{"compound": "Ni₃RhSi₄", "space_group": "Pm, no. 6", "method": "r2SCAN meta-GGA", "E_f [eV atom⁻¹]": -0.56}
{"compound": "RbHoP2O7", "space_group": "P21/c", "method": "r2SCAN+rVV10", "E_f [eV atom⁻¹]": -2.96}
{"compound": "Ti₈CN₄", "space_group": "P4̄m2, no. 115", "method": "DFT (PBEsol)", "E_f [eV atom⁻¹]": -1.43}
{"compound": "Ag2GaAlTe4", "space_group": "I-4", "method": "HSE06 hybrid DFT", "computed VBM–CBM gap [eV]": 1.64}
{"compound": "Tl2B2Se7", "space_group": "C2/c", "system": "(10-1) surface", "method": "r2SCAN meta-GGA", "E_surf [J/m2]": 0.14}
{"compound": "NdAuGa₃", "space_group": "I4mm, no. 107", "system": "(112) slab", "method": "r2SCAN meta-GGA", "E_surf [J/m2]": 0.94}
{"compound": "ZrSnO4", "space_group": "Cmmm", "system": "temperature: 300, carriers: electrons, doping: 19", "method": "r2SCAN meta-GGA", "effective PO phonon energy ħω_PO [meV]": 73, "P-wave modulus (AMSET input) [GPa]": 340}
{"compound": "3R-MoS₂", "space_group": "R3m, no. 160", "method": "G0W0 with spin-orbit coupling", "computed VBM–CBM gap [eV]": 1.37}
{"compound": "RuSeS", "space_group": "P213", "method": "r2SCAN meta-GGA", "modulus of rigidity (G) [GPa]": 115, "Young's modulus [GPa]": 281}
{"compound": "cubic perovskite YRh₃B", "method": "r2SCAN meta-GGA", "E_f [eV atom⁻¹]": -0.83}
{"compound": "SrSiO₃", "space_group": "Pm3̄m, no. 221", "method": "r2SCAN meta-GGA", "K0 [GPa]": 229, "experiment": "bulk modulus 211 GPa (diamond-anvil cell P-V data)"}
{"compound": "SrFe2(P2O7)2", "space_group": "P-1", "method": "r2SCAN+U+rVV10", "crystallographic density Dx [g cm⁻³]": 3.59, "ΔE vs. competing phases [meV per atom]": -20}
{"compound": "Ni₇MoO₁₆", "space_group": "P1̄, no. 2", "method": "r2SCAN+U+rVV10", "maximum magnetic moment on an individual atom [Bohr magnetons]": 0.99, "μ_0M_s [T]": 0.00, "ferromagnetic stabilization energy relative to the lowest competing magnetic order [meV per magnetic atom]": -2}
{"compound": "CaAl₄", "space_group": "I4/mmm, no. 139", "method": "r2SCAN meta-GGA", "cell volume per atom [A^3/atom]": 21.0}
{"compound": "Hf4NbN5", "space_group": "R3m", "method": "r2SCAN meta-GGA", "computed VBM–CBM gap [eV]": 0.00}
{"compound": "ScMg₂Ag", "space_group": "F4̄3m, no. 216", "system": "(110) slab", "method": "r2SCAN meta-GGA", "electron work function [eV]": 3.85}